| Formula | Space group | Case | Theory | Remark | Result | experiment |
|---|---|---|---|---|---|---|
| La3AgSnSe7 | P63, hexagonal | - | DFT-HSE06 | - | computed minimum direct band gap 2.33 eV; computed SOC-corrected band gap 2.11 eV | - |
| Mg2P2Se6 | R-3, rhombohedral | - | r²SCAN+rVV10 | - | cell volume per atom 23.9 A^3/atom | volume 23.91 Å³/atom (diffraction) |
| HfTaRe | Imma | (211) surface | DFT-r2SCAN | - | vacuum work function 3.94 eV | - |
| andalusite-type Al2GeO5 | - | O self-interstitial (O_i) | DFT-r2SCAN | - | O binding energy (one added atom) -1.92 eV; volume change on inserting one O atom 5.3 Å3; change in total magnetization of the cell upon insertion of one O atom 0.00 μB | - |
| SrHgAs2O7 | P-1, triclinic | - | DFT-r2SCAN | - | bulk modulus K 71 GPa | - |
| NiOsSb6 | C2/m | - | r²SCAN+rVV10 | - | bulk modulus K 98 GPa | - |
| Mg4TeSe2S | P-4m2, tetragonal | - | r²SCAN+U, scaled to measurement | - | photoluminescence (PL) emission energy of divalent manganese from r2SCAN with a Hubbard U correction 2.26 eV | - |
| YNi4Al | Cmmm | - | DFT-r2SCAN | - | ρ_calc 7.02 g/cm³; energy relative to competing phases -29 meV/atom; E_coh per atom 4.88 eV atom⁻¹; DOS at the Fermi level 0.49 per eV per atom | - |
| hexagonal diamond silicon | P63/mmc, hexagonal | - | DFT-HSE06 | - | computed minimum direct band gap 1.71 eV | Si (Fd-3m): smallest direct gap 3.4 eV (300 K) |
| Zr4CuAl | I422, tetragonal | (332) facet | DFT-r2SCAN | - | surface energy per unit area 1.83 J/m^2 | - |
| BaMg2V2O8 | I41/acd, tetragonal | elements: metals | r²SCAN+U | - | minimum site-exchange energy of two unlike atoms 4.57 eV | - |
| InAsO3 | Pnma, orthorhombic | (001) facet | HSE06, as a correction to r²SCAN+rVV10 | - | IP_HSE06 6.40 eV; EA (HSE06, most stable surface) 2.98 eV | - |
| Sc2CoSn6 | Cmmm, orthorhombic | (041) facet, no spin | DFT-r2SCAN | - | surface energy per unit area 0.86 J/m^2 | - |
| Li2Mn2C12O12·2H2O | P21/c, monoclinic | - | DFT-r2SCAN | - | bulk modulus K 42 GPa | - |
| Cr2B3 | Cmcm, orthorhombic | no spin | DFT-r2SCAN | - | formation energy -0.33 eV atom⁻¹ | - |
| NbW4 | C2/m | (40-1) surface | DFT-r2SCAN | on (40−1), next to Nb and W | DFT-r2SCAN reaction barrier for CO2 dissociation from the adsorbed molecular precursor 0.32 eV; E_FS(CO2 dissociation, adjacent fragments, r²SCAN) -3.49 eV | - |